Computed values

AlGeAs (#160) was studied in HSE06 hybrid DFT, where its theoretical energy gap equals 1.18 eV. Ca3Pd2Zn9 (Immm) was studied in r2SCAN meta-GGA, where its theoretical energy gap equals 0.00 eV. MgTiN2 (R-3m) was studied in r²SCAN+rVV10, where its theoretical energy gap equals 0.62 eV. Cd3Ta6O11 (P-3m1) was studied in HSE06 hybrid DFT, where its theoretical energy gap equals 1.16 eV. Within r²SCAN+rVV10, ZnInSbSe (#160) is found to have a theoretical energy gap of 0.00 eV. In the lab, Y3Ga5O12 (Ia-3d) shows an optical gap of 5.5 eV (295 K, absorption onset). Within G0W0 from HSE06 with spin-orbit coupling, yttrium gallium garnet (Y3Ga5O12) (start: HSE06) is found to have a theoretical energy gap of 6.49 eV. Ti3GeO8 (Immm) was studied in HSE06 hybrid DFT, where its theoretical energy gap equals 3.08 eV. Within HSE06 hybrid DFT, BaMg2O3 (#71) is found to have a theoretical energy gap of 4.71 eV. Within HSE06 hybrid DFT, TaTe4I (#2) is found to have a theoretical energy gap of 0.68 eV. Within DD-r²SCANH with spin-orbit coupling, BaHgS2 (#26) is found to have a theoretical energy gap of 2.32 eV. Within DD-RSH-CAM with spin-orbit coupling, ZnAlON (#33) is found to have a theoretical energy gap of 4.60 eV. Within HSE06 hybrid DFT, V2Se3 (#12) is found to have a theoretical energy gap of 0.31 eV.